With PET-OMAD-S (machine-learned potential), we obtain for NbN (#109) ((001)-plane biaxial strain: -2.25%) a lowest optical-branch frequency at the BZ center (negative for an imaginary mode) of 192.0 cm⁻¹. Calculations on ordered As2Se0.5S0.5 (#7) (at 3 GPa) with r2SCAN+D3(BJ) yield a near-Fermi-level density of states (DOS, window half-width ≈ 0.4 eV) of 0.298 states/eV per atom. Calculations on SnHfP2I2 (#6) with PBE yield a near-Fermi-level density of states (DOS, window half-width ≈ 0.2 eV) of 0.319 states/eV per atom. With PBE, we obtain for Bi2Cu3Ag3 (#25) ((001)-plane biaxial strain: -3%) an a-axis lattice constant of 4.328 Å, a b-axis length of 5.631 Å, a length of lattice vector c of 6.206 Å, a crystal density of 10.23 g/cm^3, an average nearest-neighbor distance ⟨dNN⟩ of 2.726 Å and a minimum first-shell coordination distance d_min of Ag of 2.653 Å. With PBE, we obtain for CrCoO4 (#63) ((010)-plane biaxial strain: +1.6%) a magnetic moment per atom of 0.50 μ_B/atom. Calculations on ScAlGaN3 (P3m1) with PBE yield a me* of 0.47 m_e. In experiments on unstrained Mn3Cd2O8 (C2/m), the volume is 11.22 Å³/atom (diffraction). With PET-OMat-S (machine-learned potential), we obtain for Mn3Cd2O8 (#12) ((010)-plane biaxial strain: +1.5%) a V/N of 12.1 Å³/atom. With optB88-vdW, we obtain for AuBr (#186) (remark: doubtful: it includes the strain energy of another functional's geometry) a relative total energy (I41/amd phase taken as zero) of 241.4 meV per atom. Calculations on TiAl2SrO6 (#123) (at the lattice parameters of SrAl2HfO6) with MACE-MPA-0 (machine-learned potential) yield a bulk modulus K of 170 GPa. With WC, we obtain for NiSi2 (#225) ((111)-plane biaxial strain: +1%) a near-Fermi-level density of states (DOS, window half-width ≈ 0.2 eV) of 0.310 states/eV per atom and a Fermi-surface average of vF of 6.735 10⁵ m/s. With PBE+D3(BJ), we obtain for TiSSe (P-3m1) (on the lattice of ZrSSe) a computed band gap Eg of 0.00 eV. With PBEsol, we obtain for AuMgPt4 (P-6) a crystal density of 17.96 g/cm^3, an average nearest-neighbor distance ⟨dNN⟩ of 2.751 Å, an a-axis lattice constant of 4.803 Å, a length of lattice vector c of 4.636 Å and an average nearest-neighbor distance at the 12-coordinate Au site of 2.796 Å. Calculations on ordered Sn0.25Si0.75O2 (#12) ((010)-plane biaxial strain: -2%) with PBEsol (remark: without LO-TO splitting) yield a highest Γ-point phonon frequency of 912 cm⁻¹. With LDA, we obtain for AlGaIn2As4 (#115) a V/N of 24.7 Å³/atom. As measured, CdTe (cubic ZnS type, F-43m) has a bulk modulus of 42 GPa (mean cation polyhedral modulus, equals crystal's by symmetry). With LDA, we obtain for wurtzite CdTe a bulk modulus K of 46 GPa. Experimentally, unstrained Si (Fd-3m) has a highest zone-centre phonon of 520.9 cm⁻¹ (Raman). With MACE-MPA-0 (machine-learned potential), we obtain for beta-tin Si (I41/amd) (+4.5% uniaxial strain along [110]) (remark: without LO-TO splitting) a highest Γ-point phonon frequency of 235 cm⁻¹. With SevenNet-0 (machine-learned potential), we obtain for SnSi2Ge3 (#44) ((001)-plane biaxial strain: +2.4%) a strain energy per atom of 5.574 meV per atom and a mean in-plane stress σ∥ (positive = tensile) of 1.495 GPa. With HSE06, we obtain for ordered Hg0.5Zn0.5Te (#186) a computed band gap Eg of 0.50 eV. With PBE+D3(BJ), we obtain for Sb2PI (P3m1) (at 4.5 GPa) a V/N of 25.2 Å³/atom. Calculations on Ru4LaGdSi4 (#65) ((010)-plane biaxial strain: +1%) with PBEsol yield a V/N of 17.1 Å³/atom. Calculations on MoTa5N6 (#25) with revTPSS (remark: doubtful: it includes the strain energy of another functional's geometry) yield a formation energy from the elements of -1.06 eV/atom. Calculations on Ca2RuNbO6 (I4/m) with PBE yield a V/N of 12.1 Å³/atom. Calculations on In (#229) with revPBE yield a near-Fermi-level density of states (DOS, window half-width ≈ 0.2 eV) of 0.467 states/eV per atom and a Fermi-surface average of vF of 15.02 10⁵ m/s. Calculations on Au4Cr (#87) (-1% uniaxial strain parallel to [100]) with PBE yield a length of lattice vector c of 4.109 Å, a crystal density of 16.06 g/cm^3, an average nearest-neighbor distance ⟨dNN⟩ of 2.876 Å, a minimum first-shell coordination distance d_min of Cr of 2.887 Å, a d_max from Cr to its first coordination shell of 2.909 Å and a strain averaged over the two transverse directions of 0.425 %. With LDA, we obtain for Al2GaN3 (#156) ((0001)-plane biaxial strain: -3%) a me* of 0.32 m_e. With LDA, we obtain for SnMgSeTe (#187) a near-Fermi-level density of states (DOS, window half-width ≈ 0.2 eV) of 0.544 states/eV per atom. With MACE-MPA-0 (machine-learned potential), we obtain for ZnCu7 (#10) a formation energy from the elements of -0.02 eV/atom. In experiments on AlGaO3 (alloy, R-3c), the band gap is 6.45 eV (film, XPS energy-loss onset). With GW (G0W0@PBE), we obtain for AlGaO3 (#161) a computed band gap Eg of 5.74 eV. Calculations on ZnSn2S3 (#156) with MACE-MPA-0 (machine-learned potential) yield a V/N of 30.3 Å³/atom. With MACE-MPA-0 (machine-learned potential), we obtain for TaFeLaKO6 (#99) (remark: not the ground state) a bulk modulus K of 151 GPa. In the lab, TiO2 (I41/amd) shows a volume of 11.36 Å³/atom (diffraction). Calculations on anatase (TiO2) with LDA yield a V/N of 11.0 Å³/atom. With r2SCAN, we obtain for GeSi5N8 (Pm) (remark: doubtful: it includes the strain energy of another functional's geometry) a formation energy from the elements of -1.12 eV/atom.